compound & space group & method & result & expt. \\
\hline
TlAsO$_{3}$ & R-3, No. 148 & r2SCAN+rVV10 & gap slope with pressure -466 meV/GPa; theoretical gap slope with log volume 9.08 eV; theoretical least direct gap slope with log volume 3.56 eV; hydrostatic bulk modulus 19.5 GPa & - \\
EuVO4 & I41/amd & r2SCAN & gap slope with pressure 15.7 meV/GPa; theoretical gap slope with log volume -1.89 eV; theoretical least direct gap slope with log volume -2.09 eV; log moment slope with log volume 0.16; hydrostatic bulk modulus 121 GPa & bulk modulus 119 GPa (powder, high-pressure X-ray diffraction in methanol-ethanol-water) \\
Mn2P4O13 & P21/c & r2SCAN+U & gap slope with pressure -11.8 meV/GPa; theoretical gap slope with log volume 0.59 eV; theoretical least direct gap slope with log volume 0.52 eV; log moment slope with log volume 0.09; hydrostatic bulk modulus 49.7 GPa & - \\
MoSeCl$_{3}$ & C2/c, No. 15 & r2SCAN+U+rVV10 & gap slope with pressure 20.4 meV/GPa; theoretical gap slope with log volume -0.34 eV; theoretical least direct gap slope with log volume -0.46 eV; log moment slope with log volume 0.32; hydrostatic bulk modulus 16.7 GPa & - \\
In$_{2}$SrP$_{2}$ & R-3m, No. 166 & r2SCAN+rVV10 & gap slope with pressure 96.2 meV/GPa; theoretical gap slope with log volume -5.67 eV; theoretical least direct gap slope with log volume -5.67 eV; hydrostatic bulk modulus 59.0 GPa & - \\
LaScO3 & R-3c & r2SCAN & gap slope with pressure 5.4 meV/GPa; theoretical gap slope with log volume -0.88 eV; theoretical least direct gap slope with log volume -0.88 eV; hydrostatic bulk modulus 162 GPa & - \\
Bi$_{2}$SrO$_{6}$ & P6$_{3}$/mcm, No. 193 & r2SCAN & gap slope with pressure 27.2 meV/GPa; theoretical gap slope with log volume -2.13 eV; theoretical least direct gap slope with log volume -2.48 eV; hydrostatic bulk modulus 78.2 GPa & - \\
Fe$_{3}$O$_{2}$F$_{4}$ & C2/m, No. 12 & r2SCAN+U & gap slope with pressure -5.8 meV/GPa; theoretical gap slope with log volume 0.81 eV; theoretical least direct gap slope with log volume 0.69 eV; log moment slope with log volume 0.12; hydrostatic bulk modulus 139 GPa & - \\
Ta$_{3}$O$_{6}$N & Cm, No. 8 & r2SCAN & gap slope with pressure 9.3 meV/GPa; theoretical gap slope with log volume -1.99 eV; theoretical least direct gap slope with log volume -2.36 eV; hydrostatic bulk modulus 215 GPa & - \\
CuC$_{2}$NH$_{2}$Br & P-1, No. 2 & r2SCAN+rVV10 & gap slope with pressure 5.4 meV/GPa; theoretical gap slope with log volume -0.10 eV; theoretical least direct gap slope with log volume -1.06 eV; hydrostatic bulk modulus 18.1 GPa & - \\
BaVOF5 & Pbcm & r2SCAN & gap slope with pressure -29.8 meV/GPa; theoretical gap slope with log volume 0.96 eV; theoretical least direct gap slope with log volume 0.96 eV; hydrostatic bulk modulus 32.1 GPa & - \\
BeK$_{2}$Rb$_{2}$P$_{2}$ & R-3m, No. 166 & r2SCAN+rVV10 & gap slope with pressure 142 meV/GPa; theoretical gap slope with log volume -2.67 eV; theoretical least direct gap slope with log volume -3.10 eV; hydrostatic bulk modulus 18.8 GPa & - \\
SnGe$_{2}$As$_{3}$ & C2/m, No. 12 & r2SCAN+rVV10 & gap slope with pressure -217 meV/GPa; theoretical gap slope with log volume 5.04 eV; hydrostatic bulk modulus 23.2 GPa & - \\
Y2CoPdO6 & P21/c & r2SCAN+U & gap slope with pressure -2.5 meV/GPa; theoretical gap slope with log volume 0.46 eV; theoretical least direct gap slope with log volume -0.59 eV; log moment slope with log volume 0.07; hydrostatic bulk modulus 181 GPa & - \\
PbSb$_{2}$Te$_{4}$ & R-3m, No. 166 & r2SCAN+rVV10 & gap slope with pressure -136 meV/GPa; theoretical gap slope with log volume 4.28 eV; theoretical least direct gap slope with log volume 4.28 eV; hydrostatic bulk modulus 31.6 GPa & - \\
MoScBiO$_{6}$ & P-31c, No. 163 & r2SCAN & gap slope with pressure -39.8 meV/GPa; theoretical gap slope with log volume 5.25 eV; theoretical least direct gap slope with log volume 4.59 eV; hydrostatic bulk modulus 132 GPa & - \\